formula, space group, case, theory, remark, result, experiment
ZrTiV3Ni, "R3m, No. 160", -, PBEsol, -, atomic volume 14.6 Å3/atom, -
Ti6Co5Ir, "Immm, No. 71", -, PBEsol+DMFT, -, maximum dynamically screened moment of a d shell in the paramagnetic state 0.539 μ_B; maximum short-time (τ = 0) d-shell moment 1.618 μ_B; QP mass enhancement 1.658, -
HfSi5N8, "F-43m, No. 216", -, AM05, -, calculated minimum direct energy gap 3.363 eV, -
fcc chromium metal, -, -, PBEsol+DMFT, -, calculated energy band gap 0.00 eV, "Cr (bcc, Im-3m): band gap 0 eV (a metal, no gap)"
Nb3MnFe2, P4/mmm, -, PET-OMat-S (machine-learned potential), -, G_Hill 59.43 GPa; E_Hill 161.4 GPa; elastic modulus C11 279.1 GPa; elastic modulus C12 142.2 GPa; elastic modulus C13 150.2 GPa; elastic modulus C33 263.1 GPa, -
FeCr2Te4, "C2/m, No. 12", -, PBEsol, -, a-axis lattice constant 12.85 Å; unit-cell edge length b 3.924 Å; unit cell dimension c 6.708 Å; D_calc 7.613 g/cm³; mean NN distance 2.611 Å; angle between the a and c axes of the conventional cell 120.2 °, "b = 3.927 Å (295 K, powder X-ray diffraction, on the paper's own axes)"
MoIr3Si5, "P3m1, No. 156", -, HSE06, -, formation enthalpy -0.56 eV per atom, -
Pt5Cu7, "Cmmm, No. 65", -, HSE06, -, atomic volume 13.5 Å3/atom, -
Sc4SbTe3, Pmm2, -, HSE06, -, formation enthalpy -1.31 eV per atom, -
Ni2AuZn, "P4/mmm, No. 123", at 7.5 GPa, LDA, -, density of states within about 0.2 eV of the Fermi energy 0.996 states/eV per atom; mean magnitude of the group velocity on the Fermi surface 2.716 10⁵ m/s; spin polarisation in the vicinity of the Fermi level -22.81 %; largest local spin magnetic moment μ_spin 0.169 μ_B, -
Hf3Ti3CoSeS, "P-6, No. 174", +0.8% biaxial strain in the (0001) plane, HSE06, -, density of states within about 0.2 eV of the Fermi energy 0.395 states/eV per atom; elastic strain energy 1.639 meV atom⁻¹; direction-averaged in-plane stress σip (positive for tension) 1.992 GPa, -
MgY2Ag, "Amm2, No. 38", -, PET-OMat-S (machine-learned potential), -, elastic Debye temperature θD 190.2 K, -
PbSO3, P21/m, +2.4% shear strain between [010] and [100], r²SCAN, -, hole effective mass (harmonic mean over directions) 2.358 m_0; elastic strain energy 0.711 meV atom⁻¹; shear stress σs 0.657 GPa, -
ordered Ge1.25Si1.75C, "Pm, No. 6", at 5 GPa, rev-vdW-DF2, -, calculated energy band gap 0.00 eV, -
brownmillerite barium indate, -, -, PBEsol+D3, doubtful: it includes the strain energy of another functional's geometry, formation enthalpy -2.25 eV per atom, -
PbB2SnO6, "R-3, No. 148", -, r²SCAN, -, calculated minimum direct energy gap 4.583 eV, -
HfCrAl6, "P4/mmm, No. 123", -, HSE06, -, density of states within about 0.2 eV of the Fermi energy 0.248 states/eV per atom; spin polarisation in the vicinity of the Fermi level -33.73 %; largest local spin magnetic moment μ_spin 3.258 μ_B, -
MgGeP2 (magnesium germanium phosphide), "Cm, No. 8", -, r²SCAN, -, total energy with respect to the I-42d-ordered phase 153.9 meV atom⁻¹, -
Sr8SnPbO12, "R-3, No. 148", -, AM05, -, calculated minimum direct energy gap 2.420 eV, -
Mn2Mo3Pt2Ni3, "P4/mmm, No. 123", +1% biaxial strain in the (110) plane, MACE-MPA-0 (machine-learned potential), -, elastic strain energy 2.197 meV atom⁻¹; direction-averaged in-plane stress σip (positive for tension) 2.485 GPa, -
C5H12Cl2N4OZn, "P-1, No. 2", -, mTASK, doubtful, effective mass of electrons 7.06 m_0, -
ordered Al0.5In0.5N, "P3m1, No. 156", -, r²SCAN, -, "elastic modulus C13 98.05 GPa; elastic modulus C33 350.8 GPa; elastic modulus C44 67.19 GPa; Hill-averaged Poisson ratio 0.291; hardness (Vickers, empirical estimate) 12.36 GPa; longitudinal sound velocity vl (polycrystalline) 7.138 km s⁻¹", -
PuOs2, P63/mmc, +1.5% shear strain between [1-100] and [11-20], r²SCAN, -, calculated energy band gap 0.00 eV, -
Fe6Co2MnNi, "I4mm, No. 107", I4mm order with 57% unlike pairs, PBEsol, -, density of states within about 0.4 eV of the Fermi energy 1.073 states/eV per atom; spin polarisation in the vicinity of the Fermi level -17.16 %; largest local spin magnetic moment μ_spin 2.741 μ_B; energy relative to the P4mm ordering with 0% unlike pairs 2.822 meV atom⁻¹, -